Computed values

A freestanding sheet of Nb₂Mo₂S₃Se₅ in Cm (2 layers thick) was studied in rVV10, where its cleavage energy Ecl equals 0.51 J/m².
Cu2InSb in Pmc21 was studied in HSE06, where its average DOS within approximately ±0.4 eV of the Fermi level equals 0.272 states/eV per atom.
Within r2SCAN+D3(BJ), a freestanding sheet of InSbSeTe₂ in R3̄m (1L) is found to have a formation energy of -0.27 eV atom⁻¹.
The (010) surface of WRu6Al5 in Cmmm (12.7 Å film) was studied in MGGAC, where its E_vac − EF equals 4.78 eV.
Hf₂NbS₃Te₃ in P3m1 was studied in r2SCAN+D3(BJ), where its a-axis length equals 3.683 angstrom and its lattice constant c equals 19.18 angstrom.
Within r2SCAN, Fe₅Ge₃ in P6₃/mcm is found to have an a-axis length of 7.056 angstrom and a lattice constant c of 4.788 angstrom.
Cs₂ZnSnTe₂Se₂ in C2 was studied in r2SCAN (remark: doubtful), where its conduction-band effective mass equals 0.54 m_e.
The P_C defect (next to 6 Zr) in HfZr₃C₄ in R3̄m (sublattice concentration 1/16) was studied in r2SCAN+SOC (remark: doubtful: it includes the strain energy of another functional's geometry), where its substitutional energy equals 0.18 eV.
the (112̄0) CdZn₂Se₂Te surface in P3m1 (4.2 Å thick film) was studied in HSE06, where its surface energy γ equals 0.22 J/m².
Within LDA, the V_Ga[0] defect (site 4 of 4) in Ga₂BP₃ in P3m1 (48 atoms/cell) (remark: doubtful: the moment doesn't fit the electron count, so bands are partly filled on this k-mesh) is found to have a total spin moment per cell of 0.856 μ_B and a largest local spin magnetic moment μ_spin of 0.194 μ_B.
Within HSE06, the (0001) scandium sesquitelluride surface in R3̄c (13.2 Å thick film) is found to have a calculated VBM–CBM gap of 1.15 eV.
Within HSE06, the V_Cr[0] defect in Hf₂TiCrN₄ in I4̄m2 (32-atom cell, μi = μi(pure element)) (remark: doubtful: it includes the strain energy of another functional's geometry) is found to have a formation energy of -0.45 eV.
MgHgO₂ in C2/c was studied in HISS, where its calculated Eg (direct) equals 4.318 eV.
Within r2SCAN, the Bi_Te defect (next to 3 Ba, 2 Ca and 1 Sr) in Ba₂SrCaTe₄ in P2/m (sublattice concentration 1/16) is found to have an a-axis length of 8.388 angstrom, a lattice constant b of 4.831 angstrom, a lattice constant c of 8.297 angstrom, a mean dopant-site bond length (CN = 6) of 3.462 angstrom and a relative change in mean atomic volume of 0.498 %.
Within HSE06, MgCd3Se2Te2 in Cmm2 is found to have a calculated largest eigenvalue gap in the neighborhood of the Fermi level of 1.709 eV and a calculated energy gap between occupied and unoccupied states of 1.709 eV.
The Xeᵢ[0] defect in LaOs₂B₂ in Fddd (30 atoms/cell) was studied in PBEsol, where its average DOS within approximately ±0.4 eV of the Fermi level equals 0.337 states/eV per atom.
Within PBEsol, the Cd_Mg defect (site 4 of 7) in Mg₁₄YSn in Amm2 (sublattice concentration 1/42) is found to have an average DOS within approximately ±0.4 eV of the Fermi level of 0.470 states/eV per atom.
Within PBEsol, the Sᵢ[0] defect in Ba₃Nb₂S₇ in I4/mmm (24-atom cell, μi = μi(pure element)) is found to have a formation energy of 0.59 eV.
Within HSE06, the (110) Ba₂ZnIn surface in Fm3̄m (14.5 Å thick film) is found to have an E_vac − EF of 2.61 eV.
The Ca_Mg defect (site 2 of 2) in clinopyroxene magnesium metagermanate (sublattice concentration 1/8) was studied in r2SCAN, where its substitutional energy equals -0.48 eV.
Within MS-PBEl, the Pb_In defect (10-fold site) in BaLa₃In₂ in Pmc2₁ (sublattice concentration 1/8) (remark: doubtful: it includes the strain energy of another functional's geometry) is found to have a substitutional energy of -0.40 eV.
InGa₃Se₃S in Pm was studied in r2SCAN+D3(BJ), where its a-axis length equals 6.538 angstrom, its lattice constant b equals 3.771 angstrom, its lattice constant c equals 8.409 angstrom, its ρ_calc equals 4.933 g/cm^3, its avg. NN distance rNN equals 2.431 angstrom and its β (conventional cell) equals 105.7 degrees.
Within PET-OMat-S (machine-learned potential), KMgSbBr₅Cl in P1 is found to have a shear modulus (VRH average) of 5.42 GPa, a VRH-averaged elastic modulus E of 14.24 GPa, an ω_max(Γ) of the simulation cell of 254.2 cm⁻¹, a formation energy referenced to the P312 phases of KMgSbCl₆ and KMgSbBr₆ of -0.058 meV per atom, a Poisson's ratio νH in the Hill approximation of 0.314 and a longitudinal acoustic velocity (polycrystalline average) of 2.492 km s⁻¹.
Within PBEsol, the (100) Fe₄CoPdNi₂ surface in I4mm (5.4 Å thick film) is found to have a surface energy γ of 2.60 J/m².
The Hf_Sr defect (next to 3 Au and 4 Cu) in Sr₂AuCu in P2₁/m (sublattice concentration 1/16) was studied in HSE06, where its average DOS within approximately ±0.4 eV of the Fermi level equals 0.488 states/eV per atom.
In substituting for Cr in CrIr3 in Pm-3m (1 in 8) was studied in PBEsol, where its substitutional energy equals 1.13 eV.
Within PBEsol, the (110) Ba₃Pd₂Ge₄ surface in C2/m (15.9 Å thick film) is found to have an E_vac − EF of 3.09 eV.
A freestanding sheet of germanium(II) selenide in R3̄m (2 layers thick) was studied in WC, where its electron affinity (EA) equals 4.13 eV. As measured, GeSe (Pnma) has an electron affinity of 4.27 eV (ionisation energy less the band gap).
Within optB86b-vdW, the V_Ga[0] defect (7-fold site) in BaCo₂Ga₃ in Cmcm (24 atoms/cell) is found to have an average DOS within approximately ±0.4 eV of the Fermi level of 0.863 states/eV per atom, a spin polarization P close to the Fermi level of -2.36 %, a total spin moment per cell of 0.409 μ_B and a largest local spin magnetic moment μ_spin of 0.474 μ_B.
ZrTi₃Co₄Ge₄ in Pm was studied in PBEsol, where its volume equals 13.8 A^3/atom.
Mg₂Hf₂Pt₄Sb₃As in C2 was studied in PBEsol, where its volume equals 20.4 A^3/atom.
The Au_Ag defect in Ru₆CoAg in P4/mmm (sublattice concentration 1/4) was studied in HSE06, where its substitutional energy equals -0.90 eV.